When layered LiCrO2 in #166 is calculated with GGA-PBE (remark: not the ground state), the largest on-site spin moment is 3.054 μ_B. As measured, it has an ordered moment of 2.68 μB (for Cr, neutron diffraction). When VWO5 in #31 (collinear AFM, moments changing sign from one (001) plane to the next) is calculated with GGA-PBE, the largest on-site spin moment is 0.526 μ_B and the ΔE with respect to the FM-initialized state is 6.44 meV per V atom. When Pb2NiGe2O7 in P21212 is calculated with PBE+U, the largest on-site spin moment is 1.800 μ_B. When Li2MnF6 in #65 is calculated with r²SCAN, the largest on-site spin moment is 2.721 μ_B.